Computed values

| compound | symmetry | case | experiment | theory | remark | result |
|---|---|---|---|---|---|---|
| cubic Ba$_2$AlBiO$_6$ (barium aluminum bismuth oxide) | #225 | - | - | DFT-PBEsol | - | ΔE$_f$ -2.31 eV/atom |
| chalcopyrite BeSiN$_2$ | - | +2% biaxial strain in the (110) plane, other dimensions held | - | DFT-HSE06 | - | calculated E$_g$ 4.89 eV |
| Ir2CuAl4 | R-3m | +0.75% shear strain between [1-100] and [11-20] | - | PET-OMAD-S (machine-learned potential) | without LO-TO splitting | maximum zone-center phonon frequency (no LO-TO splitting) 361 cm⁻¹ |
| Mg2Co3In | Cmmm | - | - | PET-OMat-S (machine-learned potential) | - | bulk modulus B 99 GPa |
| rhombohedral Y$_2$In$_2$AlN$_5$ (yttrium indium aluminum nitride) | #166 | - | - | DFT-PBEsol | - | low-frequency dielectric constant 37.2 |
| orthorhombic Ba$_4$SeTe$_3$ | #65 | - | - | WC | - | ΔE$_f$ -1.84 eV/atom |
| triclinic Mg$_3$Zn$_2$S$_4$Te | #1 | - | - | SevenNet-l3i5 (machine-learned potential) | - | ΔE$_f$ -1.05 eV/atom |
| rhombohedral ScInCO | #166 | - | - | SevenNet-0 (machine-learned potential) | - | Hill shear modulus 41.24 GPa; E$_{VRH}$ 109.9 GPa; single-crystal elastic constant C11 201.7 GPa; single-crystal elastic constant C12 69.18 GPa; single-crystal elastic constant C13 68.20 GPa; single-crystal elastic constant C33 171.6 GPa |
| rhombohedral MgCdZn$_2$Te$_4$ (magnesium cadmium zinc telluride) | #160 | - | - | DFT-PBEsol | - | ΔE$_f$ -0.48 eV/atom |
| CoAg7 | I4/mmm | on the lattice of CoPd7 | - | DFT-PBEsol | - | DOS near E$_F$ (about ±0.2 eV) 0.641 states/eV per atom; spin polarization near the Fermi level -57.24 %; highest spin magnetic moment among all atomic sites 1.425 Bohr magnetons |
| tetragonal HfNiGe$_2$ (hafnium nickel germanide) | #129 | - | - | PBEsol+DMFT | - | calculated E$_g$ 0.00 eV |
| K2PtCl6-type K$_2$SiH$_6$ | - | - | - | DFT-PBEsol | - | Poisson's ratio ν$_H$ in the Hill approximation 0.248; aggregate compressional wave velocity V$_P$ 4.745 km/s; polycrystalline shear wave velocity 2.745 km/s; Θ$_D$ (elastic) 391.7 K |
| orthorhombic Na$_3$InP$_2$ (sodium indium phosphide) | #72 | - | - | DFT-PBEsol | - | CBM effective mass 0.11 m_0 |
| ZnSiN2 | P3m1 | at 9 GPa | - | PBEsol on HSE06 bands with spin–orbit coupling | - | spherically averaged electron mobility μ$_n$ (300 K) 491.3 cm²/Vs; electron mobility (⊥ c, 300 K) 516.6 cm²/Vs; c-axis electron mobility at 300 K 440.6 cm²/Vs; hole mobility μ$_h$ at 300 K (averaged over directions) 33.72 cm²/Vs; basal-plane hole mobility at 300 K 43.70 cm²/Vs; hole mobility along the c axis at 300 K 13.77 cm²/Vs |
| orthorhombic SrCaF$_4$ (strontium calcium fluoride) | #65 | - | - | GW (G0W0@r2SCAN) | - | calculated E$_g$^dir 10.32 eV |
| monoclinic Cu$_2$ZnSiS$_4$ | #7 | - | Cu2ZnSiS4 (orthorhombic, wurtzite-derived, Pmn21): band gap = 3.25 eV | SCAN+rVV10 | - | calculated E$_g$ 2.08 eV |
| monoclinic Cd$_2$HgZnSe$_4$ (cadmium mercury zinc selenide) | #8 | -1.6% biaxial strain in the (001) plane | - | PET-OMat-S (machine-learned potential) | - | E(ε) − E(0) 2.788 meV per atom; average of the two in-plane principal stresses (tension taken as positive) -0.985 GPa |
| trigonal AgAlSe$_2$ (silver aluminum selenide) | #156 | on the lattice of AgAlS2 | unstrained AgAlSe2 (I-42d): band gap = 2.55 eV | DFT-HSE06 | - | calculated E$_g$^dir 2.554 eV |
| orthorhombic InGa$_3$Sb$_3$As | #25 | - | - | SOGGA | - | volume per atom 28.1 Å³/atom |
| tetragonal MgAl$_2$Se$_4$ (magnesium aluminum selenide) | #121 | +3% biaxial strain in the (001) plane, other dimensions held | - | QSGW | - | calculated E$_g$^dir 3.917 eV |
| trigonal Al$_3$B$_3$As$_4$Sb$_2$ | #156 | +0.75% biaxial strain in the (0001) plane | - | SG4 | - | lowest zone-centre optic mode frequency (negative when imaginary) 35.72 cm⁻¹ |
| HgGaAlS3Se | P1 | -3% biaxial strain in the (010) plane, other dimensions held | - | DFT-r2SCAN | - | mean distance to the closest neighbouring atom 2.308 Å; shortest Hg–neighbor distance in the first coordination shell 2.533 Å; maximum first-shell Hg–neighbour separation r$_{max}$ 2.612 Å |
| orthorhombic MgSnO$_3$ (magnesium tin oxide) | #63 | - | - | MACE-MPA-0 (machine-learned potential) | - | ΔE$_f$ -2.09 eV/atom |
| cubic GeF$_4$ | #217 | at 3 GPa | GeF4 (I-43m) at ambient pressure: volume = 16.50 Å³/atom (diffraction) | DFT (LDA) | - | volume per atom 12.2 Å³/atom |
| orthorhombic HgV$_2$O$_6$ (mercury vanadium oxide) | #38 | - | - | SevenNet-l3i5+D3(BJ) (machine-learned potential) | without LO-TO splitting | maximum zone-center phonon frequency (no LO-TO splitting) 1000 cm⁻¹ |
| MnP-type WP | Pnma | - | volume = 14.39 Å³/atom (diffraction) | DFT-r2SCAN | - | volume per atom 14.5 Å³/atom |
| hexagonal MgYZn$_4$ intermetallic | #191 | - | - | HISS | without LO-TO splitting | maximum zone-center phonon frequency (no LO-TO splitting) 226 cm⁻¹ |
| hexagonal SrPdAg$_4$ intermetallic | #187 | on the lattice of SrPdCu4 | - | DFT-r2SCAN | - | mean distance to the closest neighbouring atom 2.625 Å; average distance from the Ag site to the atoms in its nearest-neighbour shell 2.575 Å |
| trigonal InGa$_7$Se$_6$S$_2$ | #156 | -1% uniaxial strain along [11-20] | - | HSEsol+SOC | - | calculated E$_g$^dir 1.747 eV |
| hexagonal Hf$_2$GaO (hafnium gallium oxide) | #194 | - | - | DFT-PBEsol | - | single-crystal elastic constant C33 231.1 GPa; single-crystal elastic constant C44 91.71 GPa; Poisson's ratio ν$_H$ in the Hill approximation 0.294; aggregate compressional wave velocity V$_P$ 4.663 km/s; polycrystalline shear wave velocity 2.519 km/s; Θ$_D$ (elastic) 339.7 K |
| tetragonal Cd$_4$ZnS$_5$ (cadmium zinc sulfide) | #119 | - | - | DFT (LDA) | - | ΔE$_f$ -0.73 eV/atom |
| tetragonal SrGe$_2$ (strontium germanide) | #141 | - | - | SevenNet-0 (machine-learned potential) | - | ΔE$_f$ -0.50 eV/atom |